DFT results

Task: estimate the GGA-PBEsol result for As substituting for Ge (site 1 of 2) in 4H-Ge in P63/mmc (1 in 32).
Answer: unit cell dimension a 4.037 angstrom, lattice constant c 13.13 angstrom, average distance from the dopant site to its 4 nearest neighbors 2.522 angstrom and relative change in volume per atom 0.696 %

Task: estimate the PET-OMAD-S+D3(BJ) (machine-learned potential) result for the ordered Ga0.5Al0.5N (11-20) surface in P3m1, no. 156 (4.8 Å thick film).
Answer: surface energy 2.57 J m-2

Task: estimate the r2SCAN meta-GGA result for the V_{Si}⁰ defect (site 1 of 5) in Co3Ni2Si10 (cobalt nickel silicide) in C2/m, no. 12 (45-atom supercell).
Answer: DOS near E_F (about ±0.4 eV) 0.236 states/eV per atom

Q: What does RPBE+D3 give for a 2D sheet of Janus SnSSe in P3m1, no. 156 (thickness of 3 layers)?
A: The theoretical energy band gap is 0.69 eV.
As measured, SnSSe (alloy, P-3m1) has a band gap of 1.59 eV (nanostructure, diffuse reflectance).

Task: estimate the GGA-PBEsol result for Ta in Im-3m.
Answer: unit cell dimension a 3.282 angstrom, D_calc 17.00 g/cm^3, mean nearest-neighbour (NN) spacing 2.842 angstrom and average distance from Ta to its 8 nearest neighbors 2.842 angstrom
Experiment gives it a = 3.3 Å (bcc, 298 K) and a density of 16.6 g/cm³ (bulk).

Q: What does PET-OMat-S (machine-learned potential) give for the β-MoSi2 (0001) surface in P6_222, no. 180 (8.8 Å thick film)?
A: The surface energy is 1.71 J m-2.

Task: estimate the GGA-PBEsol result for the Al_{Sn} defect in ordered Sn0.5Si0.5O2 in C222_1, no. 20 (substituted fraction x = 1/4).
Answer: total magnetization of the cell 1 Bohr magnetons and maximum local spin moment 0.132 Bohr magnetons

Task: estimate the GGA-PBE result for Hf3CN2 in P-3m1, no. 164.
Answer: C33 454.9 GPa and C44 190.5 GPa

Q: What does GGA-PBE give for the (010) surface of Fe5Ni in Cmmm (5.9 Å film) (remark: doubtful: it includes the strain energy of another functional's geometry)?
A: The surface energy is 2.48 J m-2.

Q: What does GGA-PBEsol give for the Bi_{W} defect in TaWMoN3 (tantalum tungsten molybdenum nitride) in R3, no. 146 (1-in-4 doping, with +0.75% equibiaxial strain parallel to (0001))?
A: The DOS near E_F (about ±0.4 eV) is 0.431 states/eV per atom.

Task: estimate the DFT-LDA result for a 2D sheet of ordered MoS1.5Se0.5 in C2/m, no. 12 (1 monolayer) (remark: doubtful).
Answer: ionization potential 5.63 eV

Q: What does GGA-PBEsol give for the (10-10) surface of wurtzite MgO in P63mc (8.6 Å film)?
A: The theoretical energy band gap is 2.86 eV.
Experiment gives bulk MgO (rocksalt, Fm-3m) a band gap of 7.77 eV (300 K).

Q: What does GGA-PBE give for Ti4C3N in R-3m, no. 166?
A: The theoretical energy band gap is 0.00 eV.

Q: What does PET-MAD-S 1.6 (machine-learned potential) give for the (11-20) surface of Ga2AlP3 (gallium aluminum phosphide) in P3m1, no. 156 (7.7 Å thick film)?
A: The surface energy is 0.92 J m-2.

Task: estimate the HSE06 hybrid DFT result for ordered Hg0.5Zn0.5S in P3m1, no. 156.
Answer: theoretical largest gap near E_F 1.624 eV and theoretical electronic gap between occupied and empty levels 1.624 eV

Task: estimate the r2SCAN meta-GGA result for the HfZrCO (11-20) surface in R3m, no. 160 (8.1 Å thick film) (remark: doubtful: it includes the strain energy of another functional's geometry).
Answer: surface energy 2.83 J m-2

Task: estimate the GGA-PBEsol result for the (1 1 0) surface of CeS (cerium sulfide) in Fm-3m, no. 225 (11.9 Å thick film).
Answer: mean nearest-neighbour (NN) spacing 2.762 angstrom, film thickness (nucleus to nucleus) 10.04 angstrom and shortest interatomic contact 2.693 angstrom

Task: estimate the DFT-LDA result for the W_{Mo}⁰ defect in WMoS3Se in P3m1, no. 156 (24-atom cell, μ_i = μ_i(pure element)) (remark: doubtful: it includes the strain energy of another functional's geometry).
Answer: defect formation enthalpy ΔH_f 0.16 eV

Q: What does PBE+D3(BJ) give for a 2D sheet of HfSTe in P6_3mc, no. 186 (thickness of 2 layers)?
A: The mean nearest-neighbour (NN) spacing is 2.665 angstrom, the vertical distance between the top and bottom atoms is 9.910 angstrom and the mean spacing of neighbouring layers is 6.505 angstrom.

Q: What does GGA-PBEsol give for the O_{i}⁰ defect in Na6HgSb (sodium mercury antimonide) in P-6m2, no. 187 (24-atom cell, μ_i = μ_i(pure element))?
A: The defect formation enthalpy ΔH_f is -3.64 eV.

Q: What does GGA-PBEsol give for a (111) film of Fe (about 7 Å thick, with Co for the outermost Fe)?
A: The mean nearest-neighbour (NN) spacing is 2.330 angstrom, the vertical distance between the top and bottom atoms is 6.138 angstrom and the shortest interatomic distance between a substituted site and the remainder of the film is 2.262 angstrom.

Task: estimate the PBE+U result for a sheet of MnP2GeSe6.
Answer: maximum local spin moment 4.475 Bohr magnetons

Q: What does MACE-MPA-0 (machine-learned potential) give for the face-centered cubic Pt (0 0 1) surface (6.0 Å thick film)?
A: The surface energy is 1.94 J m-2.
In the lab, Pt (Fm-3m) shows a mean surface energy of 2.28 J/m² (solid at melting point).

Task: estimate the GGA-PBE result for Ge2SbGaTe5 in P3m1, no. 156.
Answer: DOS near E_F (about ±0.4 eV) 0.328 states/eV per atom

Task: estimate the GGA-PBEsol result for a (110) thin film of LiAlF4 (lithium aluminum fluoride) (≈9 Å thick, F → H substitution at the outermost F sites).
Answer: theoretical minimum direct band gap 5.787 eV

Task: estimate the PBE0 result for the PbFCl-type ZrOS (1 0 0) surface (10.7 Å thick film).
Answer: theoretical minimum direct band gap 3.111 eV

Task: estimate the r2SCAN meta-GGA result for the Fe_{Co} defect (6-fold site) in Co3S4 (cobalt sulfide) in I4_1/amd, no. 141 (substituted fraction x = 1/12).
Answer: total magnetization of the cell 12.78 Bohr magnetons and maximum local spin moment 2.148 Bohr magnetons

Task: estimate the SCAN result for CdZnCl2Br2 in Cm (remark: doubtful: it includes the strain energy of another functional's geometry).
Answer: enthalpy of formation -1.19 eV/atom

Task: estimate the GGA-PBE result for TaWMo5P7 in P3m1.
Answer: unit cell dimension a 3.255 angstrom and lattice constant c 22.53 angstrom

Task: estimate the GGA-PBE result for the O_{i}⁰ defect in Hf2Mo2C3 (hafnium molybdenum carbide) in R3m, no. 160 (28-atom cell, μ_i = μ_i(pure element)) (remark: doubtful).
Answer: defect formation enthalpy ΔH_f 0.69 eV

Task: estimate the PBE+D3(BJ) result for Ga4Al3As7 in Cm.
Answer: theoretical largest gap near E_F 1.219 eV and theoretical electronic gap between occupied and empty levels 1.219 eV

Q: What does HSE06 hybrid DFT give for the ordered AlAs0.5Sb0.5 (11-20) surface in P3m1, no. 156 (6.3 Å thick film)?
A: The theoretical minimum direct band gap is 1.601 eV.